[BEEF-vdW] K2CaZnF6 in Fm-3m: electron effective mass = 0.57 m_e
[SG4] B1 hafnium carbide, +1% (111) biaxial strain: density of states within about 0.2 eV of the Fermi level = 0.144 states/eV per atom, energy relative to the unstrained cell = 4.054 meV/atom, mean in-plane stress, positive in tension = 5.356 GPa
[SCAN+rVV10] Be4Te3Se in Amm2, +2% biaxial strain in the (010) plane: volume = 22.4 Å³/atom
[PBEsol] hexagonal cadmium sulphide, -2.25% uniaxial deformation along [1-100]: lowest optical phonon at the zone centre (negative if imaginary) = 40.55 cm⁻¹
[r2SCAN] PdIn in R-3m: resistivity from phonons at 300 K (in the basal plane) = 13.74 μΩ cm, resistivity from phonons at 300 K (along c) = 7.541 μΩ cm, electron-phonon coupling constant λ = 0.427, electrons' mean free path at 300 K = 10.69 nm
[r2SCAN] Nb3V2Cr in Cmmm, +1.2% (001) biaxial strain: lattice constant a = 4.334 Å, lattice constant b = 13.86 Å, lattice constant c = 3.103 Å, density = 7.708 g/cm³, mean distance to the nearest neighbour = 2.667 Å, shortest distance from Nb to its first shell of neighbours = 2.665 Å
[PBEsol] LiBeP in P4/nmm, +0.75% uniaxial strain along [001]: hole mass (harmonic mean over directions) = 0.354 m_e, energy relative to the unstrained cell = 0.176 meV/atom, uniaxial stress, positive in tension = 0.815 GPa
[mBEEF] InGa2AlSb2As2 in Cm, -2% uniaxial deformation along [001]: energy relative to the unstrained cell = 1.517 meV/atom, uniaxial stress, positive in tension = -1.820 GPa
[HSEsol] MgIn2HfO6 in R3, -4.5% uniaxial strain along [11-20], other dimensions held: computed smallest direct gap = 4.354 eV
[LDA] RhPtAl2 in Pmmm: formation energy = -1.03 eV/atom
[PBEsol] AuIn3As2Te2 in P-4m2 (remark: without LO-TO splitting): highest zone-center phonon = 207 cm-1
[PBEsol] NaRhSe2 in P-3m1: elastic constant C13 = 36.80 GPa, elastic constant C33 = 72.46 GPa, elastic constant C44 = 24.71 GPa, Poisson's ratio (Hill average) = 0.284, longitudinal speed of sound in a polycrystal = 4.145 km/s, transverse speed of sound in a polycrystal = 2.277 km/s
[PBEsol] InGa3Al3Sb7 in R3m: elastic constant C44 = 24.83 GPa, Poisson's ratio (Hill average) = 0.270, Vickers hardness (empirical estimate) = 4.157 GPa, longitudinal speed of sound in a polycrystal = 4.169 km/s, transverse speed of sound in a polycrystal = 2.341 km/s, elastic Debye temperature = 250.5 K
[r²SCAN+D4] MgHgZn2S4 in R3m, +1.2% (0001) biaxial strain: volume = 21.9 Å³/atom
[r2SCAN] Hf2TiRuN4 in P2/m: formation energy = -1.29 eV/atom
[HSE06] Ga5Al3Sb4As4 in Amm2, under uniaxial strain of +3% in the [100] direction, other dimensions fixed: computed smallest direct gap = 0.698 eV
[PBEsol+DMFT] Ti3InO in Pm-3m: computed band gap = 0.00 eV
[r2SCAN] gamma'-molybdenum monocarbide, under an applied pressure of 8 GPa (remark: without LO-TO splitting): highest zone-center phonon = 723 cm-1
[LDA] wurtzite magnesium telluride: volume = 32.5 Å³/atom [experimental value: volume = 33.00 Å³/atom (diffraction)]
[r2SCAN] Cd2Sn2AsP3 in C2 (remark: without LO-TO splitting): highest zone-center phonon = 337 cm-1
[r²SCAN+D4] LiSr2AgAs2 in P-6m2: formation energy = -1.05 eV/atom
[LDA] Pb2Cd2S3Te in Cm, +1.6% uniaxial deformation along [010] (remark: doubtful: it relaxed to a cell whose proportions differ from the given one's by over 8%): computed smallest direct gap = 0.595 eV
[r2SCAN] ZnGa6SnN8 in P-42m (remark: doubtful): hole mass (harmonic mean over directions) = 0.361 m_e
[HSE06] iron platinum in Fddd: magnetic moment = 1.93 μB/atom [experimental value: FePt (L1_0, P4/mmm): saturation moment per atom = 1.7 μB (approximate value, magnetometry)]